First-principles data

Q: What does N12 give for ordered Sr0.5Ca0.5ScAsO (space group Pm, no. 6)?
A: The cell volume per atom is 21.0 Å³ per atom.

Q: What does MACE-MPA-0 (machine-learned potential) give for ScZr2 (space group I4/mmm, no. 139)?
A: The cell volume per atom is 23.4 Å³ per atom.

Q: What does PET-MAD-S 1.6 (machine-learned potential) give for CsI2K2ORb (space group I4mm, no. 107)?
A: The cell volume per atom is 38.8 Å³ per atom.

Q: What does DFT (r2SCAN) give for CdCs2H4 (space group I4/mmm, no. 139)?
A: The cell volume per atom is 20.5 Å³ per atom.

In the lab, BiO3Sc (C2) shows a volume of 13.73 Å³/atom (diffraction).
Task: estimate the DFT (PBEsol) result for BiO3Sc (space group R3c, no. 161).
Answer: cell volume per atom 13.5 Å³ per atom

Q: What does B3LYP give for Cu2GeS2Se2Zn (space group Fmm2, no. 42)?
A: The cell volume per atom is 21.5 Å³ per atom.

Task: estimate the PET-OMat-S+D3(BJ) (machine-learned potential) result for 1T-HfS2 (space group P-3m1) (at 2 GPa).
Answer: cell volume per atom 20.6 Å³ per atom

Q: What does DFT (r2SCAN) give for Br4CsI2In2Y (space group P1, no. 1)?
A: The cell volume per atom is 41.0 Å³ per atom.

Q: What does DFT (PBEsol) give for PtRh (space group Pmmn, no. 59)?
A: The cell volume per atom is 14.3 Å³ per atom.

Q: What does DFT (LDA) give for Ba3MgO4 (space group R-3c, no. 167)?
A: The cell volume per atom is 17.8 Å³ per atom.

Q: What does hybrid DFT (HSE06) give for Al2CuLiSe4 (space group I-42m, no. 121)?
A: The cell volume per atom is 22.3 Å³ per atom.

Measurements on K2TeO4 (Pnma) find a volume of 18.52 Å³/atom (diffraction).
Task: estimate the DFT (r2SCAN) result for K2TeO4 (space group I4/mmm).
Answer: cell volume per atom 14.8 Å³ per atom

Task: estimate the DFT (r2SCAN) result for As5In6P (space group C222, no. 21).
Answer: cell volume per atom 28.0 Å³ per atom

Q: What does HISS+SOC give for Mg5Te6Zn (space group P-31m, no. 162) (-1% [0001] uniaxial strain)?
A: The cell volume per atom is 25.6 Å³ per atom.

Task: estimate the DFT (r2SCAN) result for Al2B2GaN5 (space group R3m, no. 160) ((0001)-plane biaxial strain: -2.25%).
Answer: cell volume per atom 8.5 Å³ per atom

Q: What does PET-OMat-S (machine-learned potential) give for Al2CFeMnY (space group Pmmm, no. 47)?
A: The cell volume per atom is 14.0 Å³ per atom.

When unstrained ZnCO3 (R-3c) is measured, the volume is 9.39 Å³/atom (diffraction).
Q: What does PET-MAD-S 1.6 (machine-learned potential) give for smithsonite (ZnCO3) (space group R-3c) (-1% biaxial strain in the (11-20) plane)?
A: The cell volume per atom is 9.2 Å³ per atom.

Task: estimate the EAM (force field) result for AlAu2Mg (space group Fm-3m, no. 225).
Answer: cell volume per atom 18.3 Å³ per atom

Q: What does DFT (PBEsol) give for NbNi2Rh (space group P4/mmm, no. 123)?
A: The cell volume per atom is 12.7 Å³ per atom.

Task: estimate the PET-MAD-S 1.6 (machine-learned potential) result for Cu2Ge (space group Fm-3m, no. 225).
Answer: cell volume per atom 14.8 Å³ per atom

Q: What does DFT (r2SCAN) give for ordered BaMg2PSb0.5As0.5 (space group I4mm, no. 107)?
A: The cell volume per atom is 30.4 Å³ per atom.

Q: What does PET-OMat-S (machine-learned potential) give for Cr2La2O3Se2 (space group I4/mmm, no. 139) (remark: not the ground state)?
A: The cell volume per atom is 18.3 Å³ per atom.

Task: estimate the DFT (PBEsol) result for Li2Se2SnSrTe2 (space group Fmm2, no. 42).
Answer: cell volume per atom 27.2 Å³ per atom

As measured, RhV (P4/mmm) has a volume of 13.58 Å³/atom (diffraction).
Task: estimate the AM05 result for L10 RhV.
Answer: cell volume per atom 13.2 Å³ per atom